Simulation summary

PBEsol gives CoV (Pm-3m, No. 221) a net magnetic moment of 0.91 μB per atom.
LDA+U gives SmIr₂Ge₂ (I4/mmm, No. 139) a net magnetic moment of 1.20 μB per atom.
PBEsol predicts that Cs₂NiF₅ (P4/mmm, No. 123) (uniaxially strained by -2.4% along [001]) has a net magnetic moment of 0.00 μB per atom.
HSE06 gives NbCo₂Zn (Fm-3m, No. 225) (+1.2% isotropic strain within the (001) plane) a net magnetic moment of 0.79 μB per atom.
r²SCAN gives Co₄Al₃Si (P4/mmm, No. 123) a net magnetic moment of 0.20 μB per atom.
mTASK gives Mn₃HgTe₄ (P1, No. 1) a net magnetic moment of 0.00 μB per atom.
r²SCAN+SOC gives Sr₂Fe₂OS₂Cl₂ (I4/mmm, No. 139) (uniaxially strained by -1% along [001]) a net magnetic moment of 0.89 μB per atom.
MS2 predicts that MnAu₅ (P-62m, No. 189) (external pressure of 3 GPa) has a net magnetic moment of 0.74 μB per atom.
HSE06 gives LiRuF₆ (P312, No. 149) (+2.4% isotropic strain within the (0001) plane) a net magnetic moment of 0.38 μB per atom.
HSE06 gives SrMnCoAs₂ (F222, No. 22) a net magnetic moment of 0.60 μB per atom.
LDA+SOC predicts that L10 platinum manganese has a net magnetic moment of 0.00 μB per atom.
optPBE-vdW gives MnPd₂Sn (Fm-3m, No. 225) a net magnetic moment of 1.04 μB per atom. Measurements on it find a saturation moment per atom of 1.058 μB (saturation magnetisation).
HSE06 predicts that PbFe2I6 (C2/m) (on the lattice of PbMn2I6) has a net magnetic moment of 0.89 μB per atom.
r²SCAN gives Ir5Co (P4/mmm) a net magnetic moment of 0.00 μB per atom.
rVV10 predicts that orthorhombic copper germanate ((001)-plane biaxial strain: +1%, cell clamped out of plane) (remark: not the ground state) has a net magnetic moment of 0.20 μB per atom.
WC predicts that Ag₂Rh₃Zn (P4/mmm, No. 123) has a net magnetic moment of 0.09 μB per atom.